Q: What does PBEsol give for AlB₂N₃ (space group I4̄m2, No. 119)?
A: The calculated widest gap near the Fermi level is 3.023 eV and the calculated gap between filled and empty levels is 3.023 eV.

Q: What does PBE give for a gallium-on-silicon substitution (GaSi) (site 1 of 2) in SnGe₃Si₂N₈ (space group Pm, No. 6) (1 in 4) (remark: doubtful)?
A: The net spin moment of the cell is 0.001 μB and the largest spin moment on one atom is 0.000 μB.

Q: What does PBEsol give for the (112̄0) facet of Cu₂ZrWO₆ (space group R3̄, No. 148) (7.8 Å film)?
A: The mean distance to the nearest neighbour is 1.867 Å, the distance between the film's outermost nuclei is 7.901 Å and the shortest distance between two atoms is 1.793 Å.

Task: estimate the HSEsol result for a (112̄0) slab of Bi (elemental bismuth) (about 9 Å thick, with Sn for the outermost Bi) (remark: doubtful: this k-mesh is coarse for a metal).
Answer: work function 4.2 eV

Q: What does PBEsol give for ZrWN2O2 (space group C2/m) (remark: doubtful: the differences between the cells may be largely numerical noise or rounding)?
A: The mean electron effective mass is 0.62 electron masses.

Q: What does PET-MAD-S 1.6+D3(BJ) (machine-learned potential) give for InGa₂Al₂As₅ (space group Cm, No. 8)?
A: The elastic Debye temperature is 320.9 K.

Q: What does LAK give for F substituting for O (next to 2 Zr) in HfZrO4 (space group P-4m2) (1 in 16)?
A: The calculated widest gap near the Fermi level is 4.884 eV and the calculated gap between filled and empty levels is 0.000 eV.

Task: estimate the PBEsol result for a 2D form of BiOCl (bismuth(III) oxychloride).
Answer: ionization potential 7.3 eV

Task: estimate the PBE+D3(BJ) result for a sheet of TaSnSe4 (space group P2/m) (4 layers).
Answer: mean distance to the nearest neighbour 2.614 Å, height between the outermost atoms 20.96 Å and mean spacing of the layers 5.932 Å

Task: estimate the LDA result for a lanthanum-on-barium substitution (LaBa) in orthorhombic barium dihydride (1 in 8).
Answer: substitution energy 0.4 eV

Q: What does rSCAN give for RbLi₄La (space group P6/mmm, No. 191)?
A: The density of states within about 0.2 eV of the Fermi level is 0.801 states/eV per atom.

Task: estimate the PBEsol+D3(BJ) result for As₁₅Te (space group Cm, No. 8) (far pair) (remark: doubtful: it includes the strain energy of another functional's geometry).
Answer: interaction energy of the pair (negative for attraction) -0.118 eV

Task: estimate the PBEsol result for the (110) facet of TiNbC₂ (space group P4/mmm, No. 123) (6.6 Å film).
Answer: mean distance to the nearest neighbour 2.130 Å, distance between the film's outermost nuclei 4.490 Å and shortest distance between two atoms 2.072 Å

Task: estimate the PBEsol result for Ge₂SnN₄ (space group R3m, No. 160).
Answer: elastic constant C44 114.1 GPa, highest zone-centre vibration of the computed cell 841.5 cm⁻¹, Poisson's ratio (Hill average) 0.247, Vickers hardness (empirical estimate) 18.89 GPa, longitudinal speed of sound in a polycrystal 7.368 km/s and transverse speed of sound in a polycrystal 4.271 km/s

Task: estimate the PBE result for ordered Sc₀.₅Ga₀.₅N (space group P3m1, No. 156).
Answer: volume 13 Å³ per atom

Task: estimate the PBE result for a nitrogen-on-oxygen substitution (NO) (site 3 of 6) in MgZn₅O₆ (space group P3m1, No. 156) (5.56% N).
Answer: net spin moment of the cell 1 μB and largest spin moment on one atom 0.450 μB

Q: What does PBEsol+D3(BJ) give for a sheet of LiOH (space group P4/nmm) (2 layers)?
A: The cleavage energy is 0.6 J/m².

Measurements on In (distorted ccp, I4/mmm) find a density of 7.31 g/cm³.
Q: What does PBEsol give for In (indium metal) (space group Im3̄m, No. 229)?
A: The lattice constant a is 3.721 Å, the density is 7.401 g/cm³, the mean distance to the nearest neighbour is 3.223 Å and the shortest distance between two atoms is 3.223 Å.

Task: estimate the PBE+D3(BJ) result for HfNbSe₄ (space group P2/m, No. 10).
Answer: density of states within about 0.2 eV of the Fermi level 0.423 states/eV per atom

Q: What does PBEsol give for a lead-on-tin substitution (PbSn) in Th₂Sn₃Bi₃ (space group R3̄m, No. 166) (1 in 12)?
A: The density of states within about 0.4 eV of the Fermi level is 0.586 states/eV per atom.

Task: estimate the PBE result for the neutral bismuth vacancy (VBi) (site 2 of 3) in trigonal platinum dibismuthide (space group P31m, No. 157) (27-atom cell, Pt-rich).
Answer: formation energy 1.1 eV

Task: estimate the MACE-MPA-0 (machine-learned potential) result for a neutral N interstitial in Cu2Zn (space group I4/mmm) (27-atom cell, from the pure elements).
Answer: formation energy 1.8 eV

Q: What does PBE give for the (11-20) surface of CdHg2S3 (space group P3m1) (6.3 Å film)?
A: The mean distance to the nearest neighbour is 2.520 Å, the distance between the film's outermost nuclei is 4.533 Å and the shortest distance between two atoms is 2.489 Å.

Q: What does rev-vdW-DF2 give for GeSb₂SeTe₃ (space group R3m, No. 160)?
A: The calculated smallest direct gap is 0.334 eV.

Experiment gives Bi2Te3 (R-3m) an electron affinity of 5.2 eV.
Q: What does HSEsol give for a sheet of Bi2Te3 (space group R-3m) (2 layers)?
A: The electron affinity is 4.4 eV.

Q: What does rev-vdW-DF2 give for a 2D form of NiV₂O₆ (nickel(II) metavanadate) (space group C2/m, No. 12) (2 layers)?
A: The net magnetic moment is 0.2 μB per atom.

Measurements on LaRu2P2 (I4/mmm) find a = 4.025, c = 10.662 Å (ThCr2Si2-type tetragonal, powder X-ray diffraction).
Q: What does PBEsol give for LaRu2P2 (space group I4/mmm)?
A: The lattice constant a is 4.012 Å and the lattice constant c is 10.61 Å.

Task: estimate the SCAN result for CuZr2Sb3 (space group P-4m2).
Answer: density of states within about 0.4 eV of the Fermi level 0.563 states/eV per atom

Task: estimate the PBE+D3(BJ) result for a neutral Sb-on-Bi antisite (next to 4 Se and 2 Te) in a sheet of Bi2InSbTe3Se3 (20-atom cell).
Answer: electron affinity 4.8 eV

Task: estimate the PBE result for Ti₃SeS₂ (space group P6̄m2, No. 187).
Answer: density of states within about 0.4 eV of the Fermi level 0.376 states/eV per atom

Q: What does PBEsol give for SnSi₂CGe₂ (space group Imm2, No. 44) (remark: doubtful: it includes the strain energy of another functional's geometry)?
A: The formation energy is 0.2 eV per atom.

Task: estimate the SevenNet-0 (machine-learned potential) result for BaPbZrSnO₆ (space group Pmm2, No. 25).
Answer: formation energy -2.4 eV per atom